Calculated properties

Sr2TiRuO6 [Fm-3m] was studied in HSE, where its volume equals 12 Å³ per atom. The (100) surface of Hf3Si [I4/mmm] (4.1 Å film) was studied in SCAN+rVV10 (remark: doubtful: it includes the strain energy of another functional's geometry), where its surface energy equals 1.9 J/m². The (100) surface of YScSb [P4/nmm] (6.4 Å film) was studied in HSE03, where its density of states within about 0.2 eV of the Fermi level equals 1.041 states/eV per atom. MgLu2Ge2 [P4/mbm, tetragonal] was studied in DFT-LDA, where its density of states within about 0.2 eV of the Fermi level equals 0.283 states/eV per atom. Within r2SCAN+rVV10, the neutral point defect V(Bi) (6-fold site) in graţianite (MnBi2S4) (28-atom host supercell, chemical potentials taken from the elemental phases) (remark: not the ground state; doubtful: it includes the strain energy of another functional's geometry) is found to have a defect formation energy of 2.7 eV. The (110) surface of MgAgSn [I4/mmm] (6.8 Å film) was studied in GGA-PBEsol, where its theoretical band gap equals 0.0 eV. Within r²SCAN, the point defect Ir(Ta) in D022 tantalum trialuminide [I4/mmm, tetragonal] (1-in-9 replacement) is found to have a lattice constant a of 3.846 Å, a lattice constant c of 8.408 Å, a mean distance from the doped site to its 12 nearest neighbours of 2.776 Å and a change in volume per atom of -0.603 %. Mg4MnCd3S4Te4 [Cm] was studied in r²SCAN, where its volume equals 28 Å³ per atom. the Pd3S2 (10-11) surface [R32, rhombohedral] (4.4 Å thick) was studied in HSE (remark: doubtful: it includes the strain energy of another functional's geometry), where its surface energy equals 0.5 J/m². LaW17C18 [R3m, rhombohedral] was studied in BEEF-vdW, where its density of states within about 0.4 eV of the Fermi level equals 0.295 states/eV per atom. Within HSE, the Pb3SnS2Se2 (1 1 0) surface [P4/mmm, tetragonal] (11.9 Å thick) is found to have an electron affinity of 3.0 eV. Within LAK, CsInBiH [P3m1] (remark: doubtful: the gap is so narrow that the bands may be inverted) is found to have a mean electron mass of 0.03 electron masses. VAu3 [Pm-3m, cubic] was studied in HSE, where its net moment equals 0.8 μB per atom. A (100) film of Ti2MoAl3 (about 8 Å thick (on the ordered crystal's own axes)) was studied in HSE, where its theoretical band gap equals 0.0 eV. Within r²SCAN, TiMo3 [Immm, orthorhombic] is found to have a lattice constant a of 3.159 Å, a lattice constant b of 4.414 Å, a lattice constant c of 8.957 Å, a density of 8.927 g/cm³, a mean distance to the nearest neighbour of 2.697 Å and a shortest distance between two atoms of 2.691 Å. Within r²SCAN, the ordered Sr0.5Ca0.5AuZn (11-20) surface [P-3m1, trigonal] (11.3 Å thick) is found to have a surface energy of 0.9 J/m². Rh2Pd [I4/mmm, tetragonal] was studied in GGA-PBEsol, where its volume equals 14 Å³ per atom. the Hf2AlC MAX phase (10-10) surface (14.0 Å thick) was studied in r2SCAN+D3(BJ), where its density of states within about 0.2 eV of the Fermi level equals 0.424 states/eV per atom. Pb2ScBiO6 [R-3, rhombohedral] was studied in GGA-PBEsol, where its density equals 9.044 g/cm³, its mean distance to the nearest neighbour equals 2.185 Å, its lattice constant a equals 5.854 Å, its lattice constant c equals 14.19 Å and its mean distance from Pb to its 3 nearest neighbours equals 2.534 Å. Within HSE, the neutral point defect V(Ti) in TiIrSi [Pnma, orthorhombic] (24 atoms per supercell) (remark: doubtful: the average over energy may be far from the value at the Fermi level itself, and can even change the other way) is found to have a density of states within about 0.4 eV of the Fermi level of 0.387 states/eV per atom. Within BEEF-vdW, Mg4HfZr3Cu3AgIn4 [R3m, rhombohedral] (remark: doubtful: it includes the strain energy of another functional's geometry) is found to have an energy of mixing from Mg4Hf4Cu3AgIn4 and Mg4Zr4Cu3AgIn4 in the P-43m structure of -0.859 meV/atom. SrPdRhGe2 [P4/nmm] was studied in HSEsol, where its density of states within about 0.4 eV of the Fermi level equals 0.338 states/eV per atom. A neutral Bi interstitial in Mg2BiN [R-3m] (28-atom cell) was studied in r²SCAN, where its largest shift of a host atom equals 1.326 Å. Within GGA-PBEsol, MgZnO2 [P-4m2] is found to have a volume of 12 Å³ per atom. Within GGA-PBEsol, Ag substituting for Cu in Cu3Ge [P63/mmc] (1 in 18) is found to have a density of states within about 0.4 eV of the Fermi level of 0.272 states/eV per atom. Within r²SCAN, Zr2Ni3Sn2 [R3m, rhombohedral] is found to have an energy of formation of -0.6 eV per atom. the ordered Mg0.5Cd0.25Zn0.25Se (0 1 0) surface [Cm, monoclinic] (6.3 Å thick) was studied in HSE, where its electron affinity equals 3.3 eV. The point defect Cd(In) in ordered In0.25Al0.75N [Cmmm, orthorhombic] (1-in-4 replacement) was studied in r²SCAN, where its substitution energy equals 2.1 eV. Within HSE, BaIn2O4 [Fd-3m, cubic] is found to have a theoretical widest gap near the Fermi level of 3.067 eV and a theoretical gap between filled and empty levels of 3.067 eV. Experimentally, BaIn2O4 (monoclinic, P21/c) has a band gap of 2.8 eV (powder, diffuse reflectance). Within HSE, the Fr4OCl2 (1 0 0) surface [I4/mmm, tetragonal] (8.7 Å thick) is found to have a mean distance to the nearest neighbour of 3.079 Å, a distance between the film's outermost nuclei of 6.350 Å and a shortest distance between two atoms of 2.825 Å. The point defect Li(Zn) in HfCu4Zn4 [I4/mmm, tetragonal] (1-in-12 replacement) was studied in HSE, where its density of states within about 0.4 eV of the Fermi level equals 0.258 states/eV per atom. the TaRh (1 0 0) surface [Pmma, orthorhombic] (6.8 Å thick) was studied in r2SCAN+rVV10 (remark: doubtful: it includes the strain energy of another functional's geometry), where its surface energy equals 2.8 J/m².